Simulation summary

According to r²SCAN+rVV10, SrEuAuSb (space group F-43m) has a Eu local moment of 6.90 Bohr magnetons and a Sb local moment of -0.06 Bohr magnetons. According to r²SCAN, CsGdBeF$_{6}$ (space group P2$_{1}$/m, No. 11) has a Gd local moment of 6.88 Bohr magnetons. At the r²SCAN+rVV10 level, EuAg2Te2 (space group P-3m1) shows a Eu local moment of 6.91 Bohr magnetons. At the r²SCAN level, HfZr$_{3}$Fe$_{8}$ (space group R3m, No. 160) shows a Hf local moment of -0.61 Bohr magnetons. At the r²SCAN+rVV10 level, Ba2MnUTe6 (space group I4/m) shows a Mn local moment of 4.00 Bohr magnetons and a U local moment of 1.83 Bohr magnetons. At the r²SCAN+U level, cerium gallate (space group Pnma) shows a Ce local moment of 0.95 Bohr magnetons. According to r²SCAN, MnNi$_{2}$ (space group Pnma, No. 62) has a Mn local moment of 3.57 Bohr magnetons. According to r²SCAN, Sc$_{3}$NiN (space group Cmcm, No. 63) has a Ni local moment of 0.05 Bohr magnetons. At the r²SCAN+rVV10 level, Cs3La2PuS6 (space group C2/m) shows a Pu local moment of 4.75 Bohr magnetons. In the lab, LiFeCr4O8 (tetragonal, conical magnetic state, I-4m2) shows an ordered moment of 4.2 μB (powder, for Fe, neutron diffraction). According to r²SCAN+U, spinel LiFeCr$_{4}$O$_{8}$ has a Fe local moment of -3.80 Bohr magnetons. At the r²SCAN+rVV10 level, K4EuP2S8 (space group Ibam) shows a Eu local moment of 6.87 Bohr magnetons. At the r²SCAN level, Co$_{2}$Ni$_{5}$Pd (space group Pbam, No. 55) shows a Co local moment of 2.11 Bohr magnetons and a Pd local moment of 0.28 Bohr magnetons. According to r²SCAN+U, Sr2CoPtO6 (space group P-1) has a Co local moment of 2.91 Bohr magnetons and a Pt local moment of 0.43 Bohr magnetons. At the r²SCAN level, ZrMnCo₂Ir₂Al₂ (space group P-4m2) shows a Zr local moment of -0.17 Bohr magnetons, a Mn local moment of 3.35 Bohr magnetons, a Co local moment of 1.24 Bohr magnetons and an Ir local moment of 0.04 Bohr magnetons. According to r²SCAN, Ti2MnCo (space group P4/mmm) has a Ti local moment of -0.27 Bohr magnetons, a Mn local moment of 0.33 Bohr magnetons and a Co local moment of 0.90 Bohr magnetons. At the r²SCAN level, SrPuO$_{2}$(SeO$_{3}$)$_{2}$ (space group P$\bar{1}$, No. 2) shows a Pu local moment of 1.64 Bohr magnetons.